Within HSE06, the point defect Pb_Nb in orthorhombic barium metaniobate in Pbam, orthorhombic (substituted fraction x = 1/8) is found to have a calculated largest gap near EF of 3.958 eV. In the lab, undoped BaNb2O6 (C2221) shows a band gap of 3.77 eV (powder, diffuse reflectance).